Simulation summary

Ge<sub>4</sub>Si [C2/m], biaxial ε<sub>∥</sub> = -0.8%, (100) plane; Tersoff (force field); atomic volume 22 A^3/atom
BiNaNb<sub>2</sub>O<sub>6</sub> [P4/mmm], external pressure of 10 GPa; GGA-PBE; density of states N(E) averaged over approximately E<sub>F</sub> ± 0.2 eV 0.380 states/eV per atom
Ge<sub>2</sub>N<sub>4</sub>Si [P2<sub>1</sub>/m]; HSE06@PBE; computed energy band gap 4.4 eV
Pb2SnTiO6 [Pm]; PBEsol+U; electron effective mass m* 0.44 m0
MoO<sub>9</sub>ReW [P3m1]; r²SCAN; density of states N(E) averaged over approximately E<sub>F</sub> ± 0.4 eV 0.141 states/eV per atom
bcc Co; GGA-PBE; density of states N(E) averaged over approximately E<sub>F</sub> ± 0.2 eV 1.500 states/eV per atom; mean Fermi speed 3.192 10⁵ m/s; near-E<sub>F</sub> spin polarization -80.61 %; largest atomic spin magnetic moment 1.741 μB [observed: Co (Im-3m): ordered moment 1.7 μB (film, for Co)]
Ti [Im-3m]; GGA-PBEsol (remark: doubtful: the cell is unstable against strain in DFT); stiffness matrix element C11 101.7 GPa; stiffness matrix element C12 119.1 GPa; stiffness matrix element C44 40.74 GPa
Ga8P3As3Sb2 [Pm], +3.6% shear strain between [001] and [010]; r²SCAN; average nearest-neighbor distance 2.421 Å; shortest bond length from Sb to its first coordination sphere 2.558 Å; largest Sb–ligand distance in the first coordination shell 2.623 Å
Cd4TeS3 [P-43m], +2.4% uniaxial strain along [111], other dimensions held; LDA (remark: without LO-TO splitting); highest Γ-point phonon frequency 265 cm-1
MgZn3S4 [Pm-3m]; GGA-PBEsol; cell parameter a 5.062 Å; density 4.464 g/cm^3; average nearest-neighbor distance 2.531 Å; shortest bond length from S to its first coordination sphere 2.531 Å; largest S–ligand distance in the first coordination shell 2.531 Å
zinc-blende GaN, +2.25% uniaxial strain parallel to [001]; GFN1-xTB (tight binding); elastic strain energy 2.048 meV atom⁻¹; uniaxial tensile stress (negative in compression) 2.276 GPa
O<sub>7</sub>Ru<sub>2</sub>V<sub>2</sub> [Fd-3m]; r²SCAN; largest atomic spin magnetic moment 1.970 μB
BaO<sub>6</sub>SrTi<sub>2</sub> [Cm], biaxial ε<sub>∥</sub> = -1.5%, (001) plane; GGA-PBE; electron effective mass m* 0.66 m0
Mg<sub>6</sub>NPZn<sub>2</sub> [P4/mmm], with the lattice vectors of Mg<sub>6</sub>Zn<sub>2</sub>BN; GGA-PBE; average nearest-neighbor distance 2.330 Å; ⟨d⟩ from the P site to its 6 NNs 2.287 Å
GeTi2O6 [C2]; GGA-PBE; ⟨d⟩ from the Ti site to its 4 NNs 1.820 Å
Ag<sub>6</sub>CuF<sub>12</sub>V [R-3]; r²SCAN; computed band gap on the k-point mesh, which may exceed the true gap (0 if below 0.1 eV) 0.00 eV